Simulation summary

Calculations on hexagonal Zr6CoGa2 (space group P-62m, #189) with PBEsol yield a density of states within about 0.4 eV of the Fermi level of 1.058 states/eV per atom.
Calculations on rhombohedral MgCdZn2Te4 (space group R3m, #160) with HSE06 yield a volume of 32 Å³ per atom.
Calculations on the tetragonal Mg3Pd2In(110) surface (space group P4/mmm, #123) (6.6 Å thick film) with PBEsol yield a density of states within about 0.2 eV of the Fermi level of 0.296 states/eV per atom.
With r²SCANh, we obtain for substitutional O on the C site in 3C-SiC (space group F-43m, #216) (1 of 27 replaced) a calculated widest gap near the Fermi level of 1.973 eV and a calculated gap between filled and empty levels of 0.590 eV. In experiments on undoped SiC (F-43m), the band gap is 2.3 eV.